1. TiMoN2 (space group P63/mmc): PBEsol (remark: without LO-TO splitting) highest phonon wavenumber at q = 0 (without LO–TO splitting) 625 1/cm
2. KLi3I4 (space group Pm-3m): PET-OMAD-S (machine-learned potential) θ_D from the mean sound velocity 171.2 K
3. sodium yttrium sulfide (space group R-3m): PBEsol modulus of rigidity (Hill average) 31.86 GPa, Young's modulus (Voigt–Reuss–Hill average) 78.56 GPa, elastic constant C11 111.5 GPa, elastic constant C12 29.33 GPa, elastic constant C13 25.53 GPa
4. rock-salt scandium monophosphide: r2SCAN mean atomic volume 18.8 Å³ per atom [expt.: volume 18.74 Å³/atom (diffraction)]